DFT-PBEsol predicts that Sc2Ni9Ga [P4/mmm] (+2.4% biaxial strain in the (001) plane) (remark: doubtful) has an electron spin polarization in an energy window around EF of -18.44 %.
DFT-PBEsol gives Cu7Ag [#187] ((10-10)-plane biaxial strain: +0.75%) an atomic volume of 12.2 Å^3/atom.
TM predicts that La2PdPtGe2N2 [#115] has a near-Fermi-level density of states (DOS, window half-width ≈ 0.2 eV) of 0.403 states/eV per atom.
DFT (r2SCAN) predicts that U2OsC2 [#139] ((001)-plane biaxial strain: +1.2%) (remark: doubtful) has an atomic volume of 15.3 Å^3/atom.
hybrid DFT (HSE06) gives rocksalt ZnO [#225] (uniaxial strain ∥ [111]: -1%) a calculated band-gap energy of 2.73 eV. In the lab, unstrained ZnO (phase not stated) shows a band gap of 3.37 eV (direct, bulk, approximate).
WC gives VFeCoGa [#216] (+1.6% strain along [001], no Poisson relaxation) a near-Fermi-level density of states (DOS, window half-width ≈ 0.2 eV) of 0.799 states/eV per atom, an average Fermi velocity of 1.469 10⁵ m/s, an electron spin polarization in an energy window around EF of 83.24 % and a maximum spin magnetic moment on a single atom of 0.560 μB.
hybrid DFT (HSE06) predicts that CoGa2S4 [#82] (120-degree spiral spin configuration) has a maximum spin magnetic moment on a single atom of 2.472 μB.
PBEsol+DMFT predicts that W3Ru3AgAl [#25] has a largest local d moment surviving at long times in the paramagnet of 0.215 μB, a largest instantaneous d-shell magnetic moment of 1.567 μB and a quasiparticle mass enhancement 1/Z of 1.145.
mBEEF gives HgAsSb [P3m1] (-1% biaxial strain in the (0001) plane) an atomic volume of 25.6 Å^3/atom.
DFT (r2SCAN) gives Mg4CuGa [#97] (pressurized to 8 GPa) an atomic volume of 16.8 Å^3/atom.
DFT-PBEsol predicts that TaV2Ni6Hg3 [#65] (at the lattice parameters of TaV2Ni6Zn3) has a K0 of 342 GPa.
hybrid DFT (HSE06) gives Mg2LaZnAs3 [#194] (at the lattice parameters of Mg2LaZnP3) a calculated minimum vertical band gap of 1.860 eV and a direction-averaged hole mass mh (harmonic mean) of 0.245 m_e.
DFT (r2SCAN) predicts that Pt7Ni [Fm-3m] (-3% uniaxial strain along [111]) has a near-Fermi-level density of states (DOS, window half-width ≈ 0.2 eV) of 1.413 states/eV per atom, an electron spin polarization in an energy window around EF of -30.04 % and a maximum spin magnetic moment on a single atom of 1.106 μB.
PBEsol+DMFT predicts that monoclinic NiCo2Se4 has a largest local d moment surviving at long times in the paramagnet of 0.242 μB, a largest instantaneous d-shell magnetic moment of 1.375 μB and a quasiparticle mass enhancement 1/Z of 1.442.
r2SCANh predicts that BaHSeBr [P63mc] has a calculated minimum vertical band gap of 4.284 eV.
DFT-PBEsol predicts that Ni3Sb2 [#72] (+2% biaxial (001) strain at constant perpendicular cell length) has a near-Fermi-level density of states (DOS, window half-width ≈ 0.2 eV) of 0.481 states/eV per atom, a total energy per atom referenced to zero strain of 10.24 meV per atom and an average in-plane stress (tensile positive) of 4.984 GPa.
DFT (r2SCAN) gives Ag3Sn [#225] a ρ_calc of 9.656 g/cm³, an average nearest-neighbor distance ⟨dNN⟩ of 2.912 angstrom, a cell parameter a of 6.726 angstrom and an avg. NN distance at the Ag site (8 neighbors) of 2.912 angstrom. As measured, Ag3Sn (Cu3Ti type (oP8), Pmmn) has a density of 9.93 g/cm³.
SevenNet-l3i5 (machine-learned potential) gives Fe3Al2Si [#164] (remark: without LO-TO splitting) an ω_max(Γ) of 397 cm-1.
HSE12 predicts that ScCrW4 [#8] (pressurized to 6 GPa) has an atomic volume of 15.4 Å^3/atom.
r2SCAN+D3(BJ) predicts that C6Al2Cl10N2S4 [#2] (uniaxial strain ∥ [001]: +1%) (remark: doubtful) has an average electron effective mass of 2.20 m_e.
LAK predicts that KGdRu2O6 [#123] (at the lattice parameters of KLaRu2O6) (remark: doubtful) has a maximum spin magnetic moment on a single atom of 6.715 μB.
HSE06+D3 gives Zr2SnS6 [#164] ((0001)-plane biaxial strain: -3.6%) a calculated band-gap energy of 1.35 eV.
DFT (r2SCAN) gives Ta3WTi2C6 [#164] (uniaxial strain ∥ [11-20]: +0.5%) a near-Fermi-level density of states (DOS, window half-width ≈ 0.4 eV) of 0.317 states/eV per atom, a total energy per atom referenced to zero strain of 0.438 meV per atom and a uniaxial stress (+ tensile, − compressive) of 2.488 GPa.
DFT-PBEsol gives WCu7 [#225] a near-Fermi-level density of states (DOS, window half-width ≈ 0.2 eV) of 1.027 states/eV per atom, a Voigt–Reuss–Hill shear modulus of 59.59 GPa, a Hill-averaged Young's modulus of 161.2 GPa, an elastic stiffness coefficient c11 of 222.9 GPa, an elastic stiffness coefficient c12 of 162.5 GPa and an elastic stiffness coefficient c44 of 93.69 GPa.
r2SCAN+rVV10 gives C2H3P [Cmc21] (at 1.5 GPa) an atomic volume of 11.3 Å^3/atom.
DFT (r2SCAN) gives HgS [#160] an atomic volume of 26.1 Å^3/atom. Experiment gives HgS (F-43m) a volume of 25.05 Å³/atom (diffraction).
MACE-MPA-0+D3(BJ) (machine-learned potential) predicts that CrAs2 [#34] (pressurized to 2.5 GPa) (remark: doubtful: it relaxed to a cell whose proportions differ from the given one's by over 8%) has an atomic volume of 15.9 Å^3/atom.
DFT-PBEsol predicts that CuTePSe [R3m] has a ΔEf of 0.08 eV atom⁻¹.
DFT (LDA) gives HgTe [#194] a ΔEf of 0.01 eV atom⁻¹. Experiment gives HgTe (F-43m) a formation enthalpy of -7.6 kcal/mol (298 K).
GFN1-xTB (tight binding) gives Be4ZnSe5 [#119] an elastic stiffness coefficient c44 of 61.32 GPa, a Poisson's ratio (Voigt–Reuss–Hill average) of 0.225, a longitudinal sound velocity vl (polycrystalline) of 5.715 km/s, a polycrystalline transverse sound velocity of 3.405 km/s and an elastic Debye temperature θD of 425.2 K.
N12 gives MnFe3PtNi3 [#8] (remark: not the ground state) a net spin moment of 1.44 μB/atom.
DFT (r2SCAN) predicts that LaAuZnBi2 [#156] has a ΔEf of -0.52 eV atom⁻¹.